Calculated properties

| compound | experiment | functional | result |
|---|---|---|---|
| B1 calcium monoselenide | bulk modulus = 51 GPa (equation of state) | DFT (LDA) | bulk modulus 57 GPa |
| body-centered cubic columbium | C44 = 28.7 GPa (bcc, 298 K) | DFT (PBE) | elastic constant C33 246 GPa; elastic constant C44 16.6 GPa; elastic constant C66 16.6 GPa |